Calculated properties

| Formula | Symmetry | Case | Method | Calculated band gap [eV] | experiment |
|---|---|---|---|---|---|
| FeVS₂F₂ | Pmm2 | at p = 8 GPa | SCAN | 0.0 | - |
| PtHfSe₄ | P2/m | at p = 6 GPa | PBE+D3(BJ) | 0.0 | - |
| TiPbO₄ | Cmmm | +2.4% biaxial strain parallel to (001), zero out-of-plane strain | hybrid DFT (HSE06) | 2.1 | - |
| KCuZrS3 | Cmcm | - | HSEsol | 1.5 | optical gap = 1.4 eV (at an unstated temperature, by diffuse reflectance, on a powder) |
| ordered In₀.₅Ga₁.₅O₃ | Cm | biaxial ε∥ = +3.6%, (100) plane | DFT (r2SCAN) | 2.0 | In0.5Ga1.5O3 (alloy, monoclinic beta-Ga2O3 type (dominant), C2/m): band gap = 4.55 eV (film) |
| cubic SrHfO3 | Pm-3m | - | DFT (LDA) | 3.8 | band gap = 6.1 eV (cubic perovskite) |
| ordered GaP₀.₂₅As₀.₇₅ | Cm | - | rSCAN | 1.2 | GaP0.25As0.75 (alloy, F-43m): band gap = 1.72 eV (film, photoluminescence) |
| calcite-type InBO3 | R-3c | - | HSE06@PBE | 4.7 | band gap = 5.4 eV (powder) |
| YS | Fm3̄m | in the unit cell of ScS | SCAN | 0.0 | - |
| BiTe | Fm3̄m | biaxial ε∥ = +1%, (110) plane | DFT (LDA) | 0.0 | - |
| SnZrPb₂O₆ | P4/mmm | - | DFT-PBE | 2.4 | - |
| PdPt₃ | Cmmm | - | DFT (LDA) | 0.0 | - |
| Sn₅Zn₃O₈ | P4mm | - | PBE+D3 | 0.0 | - |
| ordered PtPdGe₀.₅Si₁.₅ | Pm | -1.5% uniaxial deformation along [010] | DFT-PBEsol | 0.0 | - |
| InYN₂ | C2/m | C2/m ordered phase | DFT (r2SCAN) | 1.0 | - |
| Ge2Sb2S2Te3 | Cm | at 4 GPa | GLLB-SC | 0.3 | - |
| SiO₂ | Fddd | - | HSE06@PBE | 7.5 | SiO2 (phase not stated): band gap = 9.0 eV (indirect) |
| Bi₂Sn₄Cu₅Au | Cm | - | DFT (LDA) | 0.0 | - |
| MoSSe | P3m1 | +0.5% biaxial strain in the (0001) plane | HSE06@PBE | 0.8 | MoSSe (P3m1): optical gap = 1.68 eV (film, 1 layer, photoluminescence) |
| Si₂GeO₆ | C222 | biaxial ε∥ = -2%, (001) plane | HSE06@PBE | 6.6 | - |
| CaF2 | P42/mnm | at 2.5 GPa | rSCAN | 7.7 | CaF2 (Fm-3m) at ambient pressure: band gap = 12.0 eV (approximate value) |
| B₂NP | P6̄m2 | - | r²SCAN+rVV10 | 0.6 | - |
| Sc2TaVO8 | I-4 | - | B3LYP | 4.3 | - |
| In₂Sc₂YN₅ | Cm | - | DFT-PBEsol | 1.2 | - |